First-principles data

HSE06 gives LiH$_2$OCl (space group Cmcm, No. 63) a calculated E$_g$^dir of 6.819 eV.
GW (G0W0@PBE) predicts that ordered MgS$_{0.5}$Te$_{0.5}$ (space group P3m1, No. 156) has a calculated E$_g$^dir of 2.692 eV.
HSE06@PBE gives InAlB2N4 (space group Pm) (+1% biaxial strain in the (010) plane) a calculated E$_g$^dir of 1.923 eV.
HSE06@PBE predicts that PbSi$_2$N$_4$ (space group I-42d, No. 122) has a calculated E$_g$^dir of 2.109 eV.
revPBE predicts that Mg$_4$HfSiO$_8$ (space group C2/m, No. 12) has a calculated E$_g$^dir of 3.547 eV.
WC predicts that GaAl2P3 (space group I-4m2) has a calculated E$_g$^dir of 1.728 eV.
PBEsol predicts that a free-standing 2D crystal of WSSe (+3% in-plane uniaxial strain perpendicular to the shortest lattice vector, other dimensions fixed) has a calculated E$_g$^dir of 1.546 eV.
BLYP predicts that Pb$_3$SnTi$_2$O$_9$ (space group Cm, No. 8) (uniaxial strain ∥ [010]: +0.5%) (remark: doubtful: the cell may not be fully relaxed) has a calculated E$_g$^dir of 2.651 eV.
LDA predicts that Pb$_6$S$_3$SeTe$_2$ (space group C2/m, No. 12) ((100) plane strained biaxially by -0.5%) (remark: doubtful: the gap is so narrow that the bands may be crossed or inverted) has a calculated E$_g$^dir of 0.148 eV.
GW (G0W0@PBE) predicts that ordered In$_{0.25}$Ga$_{0.75}$Se$_{0.5}$S$_{0.5}$ (space group P3m1, No. 156) (at p = 6 GPa) has a calculated E$_g$^dir of 2.164 eV.
PBEsol gives CdAs$_2$O$_6$ (space group P-31m, No. 162) (+1.5% biaxial strain in (0001), no Poisson relaxation) a calculated E$_g$^dir of 2.097 eV.
PBE0 gives ordered PbHf$_{0.5}$Ti$_{0.5}$O$_3$ (space group P4/mmm, No. 123) a calculated E$_g$^dir of 3.528 eV.
HSE06@PBE gives YLuAl2O6 (space group P-3m1) (+3.6% uniaxial strain along [0001]) a calculated E$_g$^dir of 5.730 eV.
PBE predicts that InGa$_2$N$_3$ (space group Cm, No. 8) ((100) plane strained biaxially by +1%) has a calculated E$_g$^dir of 0.555 eV.
PBE gives a free-standing 2D crystal of SnSSe (uniaxial ΔL/L$_0$ = +0.75% along the in-plane direction orthogonal to a shortest lattice vector) a calculated E$_g$^dir of 1.380 eV.
r²SCANh predicts that Ga$_2$AlN$_3$ (space group P6$_3$mc, No. 186) has a calculated E$_g$^dir of 3.736 eV. In the lab, Ga2AlN3 (alloy, P63mc) shows a band gap of 4.09 eV (film, photoluminescence peak).